DFT results

| Crystal | Symmetry | System | Functional | Remark | Result | experiment |
|---|---|---|---|---|---|---|
| MoSi2-type TaNi₂ | - | at 10 GPa | WC | - | average volume per atom 12.4 Å3/atom | TaNi2 (I4/mmm) at ambient pressure: volume 13.11 Å³/atom (diffraction) |
| La2O3 | P6/mmm | -2% biaxial strain in the (0001) plane | PBEsol | without LO-TO splitting | highest-frequency Γ mode without LO–TO splitting 579 cm^-1 | unstrained La2O3 (P-3m1): highest zone-centre phonon 408 cm⁻¹ (single crystal, Raman spectroscopy) |
| HfZr₄Se₁₀ | No. 87 | - | PBE | doubtful | average DOS within approximately ±0.4 eV of the Fermi level 0.384 states/eV per atom | - |
| TaNbRu₅Pt | No. 25 | - | PBEsol | - | average volume per atom 14.5 Å3/atom | - |
| AlInO₃ | No. 161 | -1.6% biaxial strain in the (0001) plane | HSE06@PBE | - | calculated minimum direct energy gap 4.188 eV | - |
| Pb3GeSn2 | Imm2 | - | MS2 | - | average DOS within approximately ±0.2 eV of the Fermi level 0.179 states/eV per atom | - |
| InGaSe2 | R3m | - | r2SCAN+D3(BJ) | - | average electron effective mass 0.13 m₀ | - |
| rhombohedral perovskite rubidium germanium iodide | - | - | PET-OMat-S (machine-learned potential) | - | lowest optical phonon frequency at Γ (imaginary shown as negative) 13.31 cm^-1 | - |
| Li₂BiNbO₆ | No. 83 | at 4 GPa | PBEsol | - | average DOS within approximately ±0.2 eV of the Fermi level 0.030 states/eV per atom | - |
| WMoS4 | - | sheet | PBE | - | lowest optical phonon frequency at Γ (imaginary shown as negative) 141.7 cm^-1 | - |
| Sr₃ZrTi₂O₉ | No. 123 | +2% biaxial strain in the (110) plane | r2SCAN | - | unit cell dimension a 4.026 Å; c-axis lattice parameter 12.18 Å; crystallographic density Dx 4.997 g cm⁻³; nearest-neighbor distance averaged over all atoms 2.149 Å; minimum first-shell coordination distance d_min of Ti 1.950 Å; longest Ti–neighbour distance in the first coordination sphere 2.013 Å | - |
| Ge₃SiC₂ | No. 156 | at 3 GPa | rVV10 | - | average volume per atom 15.4 Å3/atom | - |